DFT results

When wurtzite BeO is calculated with LDA, the orientationally averaged electronic relative permittivity ε_r,∞ is 3.098, the zero-frequency electronic refractive index (directional average) is 1.760 and the birefringence (n_e − n_o) is 0.017. Experimentally, BeO (P63mc) has an electronic permittivity of 2.95 (wurtzite), a refractive index of 1.719 (bromellite (wurtzite type), at 589 nm) and a size of the birefringence of 0.014 (single crystal). We ran PBEsol on Y₂ScInN₄ in R3m ((0001) in-plane biaxial strain of -1.5%) (remark: doubtful) and found that its orientationally averaged electronic relative permittivity ε_r,∞ is 10.31 and its zero-frequency electronic refractive index (directional average) is 3.211. When AlN in F4̄3m is calculated with PBE+D3(BJ), the orientationally averaged electronic relative permittivity ε_r,∞ is 4.593, the zero-frequency electronic refractive index (directional average) is 2.143 and the birefringence (n_e − n_o) is 0.000. In experiments on it, the electronic permittivity is 4.2 (zinc blende). In experiments on AlN (wurtzite, P63mc), the refractive index is 2.15 (300 K, infrared). We ran PBE on HgZnSiSe₄ in I4̄ (remark: doubtful) and found that its orientationally averaged electronic relative permittivity ε_r,∞ is 7.787. When wurtzite CdS in P6₃mc is calculated with PBE (remark: doubtful), the orientationally averaged electronic relative permittivity ε_r,∞ is 6.168. When it is measured, the electronic permittivity is 5.26. We ran PBEsol on CdZn2SSe2 in P3m1 (remark: doubtful) and found that its orientationally averaged electronic relative permittivity ε_r,∞ is 7.132 and its zero-frequency electronic refractive index (directional average) is 2.671. When LiCa₃MgB₃N₆ in R3̄m ((0001) in-plane biaxial strain of +2.4%) is calculated with r²SCAN+D3(BJ)-ATM, the orientationally averaged electronic relative permittivity ε_r,∞ is 4.119, the zero-frequency electronic refractive index (directional average) is 2.029 and the birefringence (n_e − n_o) is -0.033. We ran PBE on HfNiSi in F4̄3m ((001) in-plane biaxial strain of -0.75%) (remark: doubtful) and found that its orientationally averaged electronic relative permittivity ε_r,∞ is 19.60 and its zero-frequency electronic refractive index (directional average) is 4.428. We ran LDA on B2 CsI and found that its orientationally averaged electronic relative permittivity ε_r,∞ is 3.707, its zero-frequency electronic refractive index (directional average) is 1.925 and its birefringence (n_e − n_o) is 0.000. As measured, it has an electronic permittivity of 3.03 (CsCl type) and a refractive index of 1.84 (emission peak 420 nm). When CdBeSSe in P3m1 is calculated with PBEsol (remark: doubtful), the orientationally averaged electronic relative permittivity ε_r,∞ is 6.732 and the zero-frequency electronic refractive index (directional average) is 2.595. We ran PBEsol on Ga₂AlPAs₂ in P3m1 ((112̄0) in-plane biaxial strain of -0.75%) (remark: doubtful) and found that its orientationally averaged electronic relative permittivity ε_r,∞ is 11.27 and its zero-frequency electronic refractive index (directional average) is 3.357. We ran PBE on ZnTe (under biaxial strain of +2% in the (001) plane, other dimensions fixed) (remark: doubtful) and found that its orientationally averaged electronic relative permittivity ε_r,∞ is 9.435 and its zero-frequency electronic refractive index (directional average) is 3.072. When unstrained ZnTe (F-43m) is measured, the electronic permittivity is 7.28. When unstrained ZnTe (cubic, F-43m) is measured, the refractive index is 2.99 (at 633 nm). We ran PBE on HfGeO₄ in Cmmm (constrained to the TiGeO₄ lattice) and found that its orientationally averaged electronic relative permittivity ε_r,∞ is 4.468 and its zero-frequency electronic refractive index (directional average) is 2.114. When CdZn₂S₂Te in Imm2 (constrained to the MgZn₂S₂Te lattice) is calculated with PBE (remark: doubtful), the orientationally averaged electronic relative permittivity ε_r,∞ is 7.366 and the zero-frequency electronic refractive index (directional average) is 2.714. We ran PBE+D3(BJ) on BaBiS2F in P4/nmm (on the lattice of SrBiS2F) (remark: doubtful) and found that its orientationally averaged electronic relative permittivity ε_r,∞ is 12.45 and its zero-frequency electronic refractive index (directional average) is 3.529. We ran PBE on PtPdF₈ in C2 (remark: doubtful) and found that its orientationally averaged electronic relative permittivity ε_r,∞ is 6.563 and its zero-frequency electronic refractive index (directional average) is 2.562.